Computed values

## Ag1 K2 P1 (space group Cmcm, orthorhombic)
r²SCAN results
lattice thermal conductivity κ_a at 300 K from r2SCAN BTE calculations: 1.57 W/mK
κ_L along b at 300 K (r2SCAN, phonon BTE): 1.46 W/mK
lattice thermal conductivity along [001] at 300 K obtained by solving the BTE with r2SCAN force constants: 2.04 W/mK
κ-weighted median phonon MFP (r2SCAN, BTE, 300 K): 10.5 nm
isotope-pure κ_ph at T = 300 K, averaged over directions (BTE, r2SCAN): 1.70 W/mK
τ_4ph⁻¹/τ_tot⁻¹ for heat-carrying modes (r2SCAN-BTE, T = 300 K): 12.9 %

## Zn2GeSiP4 (space group I-4), (102) surface
r2SCAN+rVV10 results
surface energy: 1.13 J/m2

## Mn5 Ni8 Sn3 (space group R-3m, rhombohedral)
PBEsol results
average current spin polarisation with electron–phonon scattering alone: 92 %
largest phonon-limited transport spin polarisation along any direction: 92 %
magnitude of the mean spin polarization P of the phonon-limited conductivity: 92 %
lowest principal resistivity ρ_min at 300 K (phonon scattering only): 13.55 μΩ-cm

## I1 Sb1 Te1 (space group C2/m, monoclinic)
HSE06 results
calculated minimum vertical gap between the valence and conduction bands: 1.54 eV
calculated E_g (with SOC): 1.04 eV
measured: I1 Sb1 Te1 (phase not stated): optical gap = 1.25 eV (along c, E parallel to c)

## wakefieldite (YVO4), temperature: 300
HSE06 results
HSE06 BTE lattice thermal conductivity κ_L in the best-conducting direction at 300 K: 11.37 W/mK
κ_L,avg (300 K, isotopically pure, BTE, HSE06): 8.92 W/mK
HSE06-BTE ratio of four-phonon to total scattering for heat-conducting modes at T = 300 K: 7.3 %
phonon mean free path at which the normalized cumulative κ_L reaches 0.5 (BTE with HSE06, T = 300 K): 22.1 nm
HSE06 lattice thermal conductivity in the a direction at 300 K from the phonon BTE: 7.68 W/mK
κ_ph,b (300 K, HSE06 BTE): 7.68 W/mK
measured: thermal conductivity = 8.9 W/(m K) (in the basal plane, 295 K, quasi-one-dimensional flash method)

## In2 Sb1 Ti5 (space group I4/mmm, tetragonal)
r²SCAN results
ΔE_f: -0.35 eV per atom

## Ag2 Au4 Sr1 (space group I4/mmm, tetragonal), (101) slab
r²SCAN results
work function φ: 3.04 eV

## Ga2 Ge1 Se1 (space group I-42d, tetragonal)
r2SCANh results
remark: without LO-TO splitting
highest optical phonon frequency at Γ: 301 cm-1